First-principles data

L12 Pt3Y (Pm-3m) by PET-OMat-S (machine-learned potential) -> V/N 17.5 Å^3/atom [expt.: volume = 16.84 Å³/atom (diffraction)]
Zr (zirconium) (Fm-3m, #225) by optB88-vdW -> V/N 22.9 Å^3/atom [expt.: Zr (Im-3m): volume = 23.72 Å³/atom (diffraction)]
WMo3 (P2/m) by SevenNet-l3i5 (machine-learned potential) (remark: without LO-TO splitting) -> highest optical phonon frequency at Γ 212 cm⁻¹
BeTe (F-43m) by PET-OMAD-S (machine-learned potential) (remark: without LO-TO splitting) -> highest optical phonon frequency at Γ 468 cm⁻¹ [expt.: BeTe (F-43m): highest zone-centre phonon = 461 cm⁻¹ (film, Raman scattering)]
MgZnSe<sub>2</sub> (P3m1, #156) by LDA -> formation energy -0.93 eV/atom
calcite calcium carbonate (R-3c, #167) by vdW-DF-C09 -> V/N 12.1 Å^3/atom [expt.: volume = 12.14 Å³/atom (diffraction)]
Li<sub>2</sub>AlZn (F-43m, #216), 1 + 1 superlattice by PBEsol -> formation energy -0.22 eV/atom
cubic boron monoarsenide, at 9 GPa by PBE0@PBE -> computed minimum vertical band gap 4.811 eV [expt.: BAs (zinc blende, F-43m) at ambient pressure: smallest direct gap = 4.12 eV (300 K, spectroscopic ellipsometry)]
AgSn<sub>2</sub> (Fm-3m, #225) by MACE-MPA-0 (machine-learned potential) -> formation energy 0.02 eV/atom
CuAu-ordered GaAlAs2 (P-4m2), +0.8% uniaxial strain along [001] by PBEsol -> hole effective mass m<sub>h</sub>* harmonically averaged over directions 0.147 m_0, G<sub>Hill</sub> 41.14 GPa, E<sub>Hill</sub> 103.2 GPa, C11 133.7 GPa, C12 25.69 GPa
kotulskite (palladium monotelluride), +1.5% biaxial strain in the (0001) plane by PBEsol -> V/N 21.4 Å^3/atom [expt.: unstrained PdTe (P63/mmc): volume = 21.17 Å³/atom (diffraction)]
NaAg2 (Fd-3m) by PBEsol (remark: without LO-TO splitting) -> highest optical phonon frequency at Γ 222 cm⁻¹
OsO2 (P42/mnm), +1% biaxial strain in the (001) plane by r2SCAN -> mean density of states in a window of roughly ±0.2 eV centred on E<sub>F</sub> 0.400 states/eV per atom, Drude plasma energy ħω_p averaged over directions 3.376 eV, unscreened plasma energy in the basal plane 3.487 eV, bare c-axis plasma frequency ω<sub>p</sub>,c 3.140 eV, orientationally averaged ρλ figure of merit 16.84 10⁻¹⁶ Ω m², basal-plane ρλ 15.77 10⁻¹⁶ Ω m²
Cu (copper) (Fm-3m, #225), at 1.5 GPa by revPBE -> mean density of states in a window of roughly ±0.2 eV centred on E<sub>F</sub> 0.286 states/eV per atom, avg. Fermi velocity v<sub>F</sub> 11.35 10⁵ m/s
half-Heusler TiNiGe by PBEsol -> V/N 14.6 Å^3/atom
zinc-blende ZnSe (F-43m, #216), at 0.5 GPa by HSE06@PBE -> computed E<sub>g</sub> 2.43 eV [expt.: ZnSe (zincblende, F-43m) at ambient pressure: band gap = 2.7 eV (298 K)]